Computed values

wurtzite ZnTe (P63mc) (at 6 GPa) was studied in PBEsol+D3(BJ)+SOC, where its hole effective mass m$_h$* harmonically averaged over directions equals 0.201 mₑ. Experimentally, ZnTe (zincblende, F-43m) at ambient pressure has a hole mass of 0.6 m_e.
YRh$_3$C (Pm$\bar{3}$m) was studied in DFT-LDA, where its E$_{form}$ equals -0.52 eV per atom.
Within GGA-PBEsol, caesium silver antimony chloride double perovskite (Fm$\bar{3}$m) ((111)-plane biaxial strain: +3.6%) is found to have an average electron effective mass of 0.35 mₑ.
Within PW91, rock salt strontium monotelluride (-2% [001] uniaxial strain) is found to have a cell volume per atom of 37.2 Å³/atom.
NaCl-type sodium bromide was studied in DFT-LDA, where its cell volume per atom equals 24.3 Å³/atom. In experiments on it, the volume is 26.64 Å³/atom (diffraction).
SrAlSi (P$\bar{6}$m2) was studied in GGA-PBE, where its N(E) within ~0.2 eV of E$_F$ equals 0.421 states/eV per atom and its average Fermi velocity equals 5.739 10⁵ m/s.
B1 potassium fluoride was studied in GGA-PBE, where its cell volume per atom equals 19.9 Å³/atom. In the lab, it shows a volume of 19.11 Å³/atom (diffraction).
rock salt scandium(III) nitride (at 6 GPa) was studied in PET-OMat-S (machine-learned potential), where its cell volume per atom equals 11.2 Å³/atom. In experiments on ScN (Fm-3m) at ambient pressure, the volume is 10.94 Å³/atom (diffraction).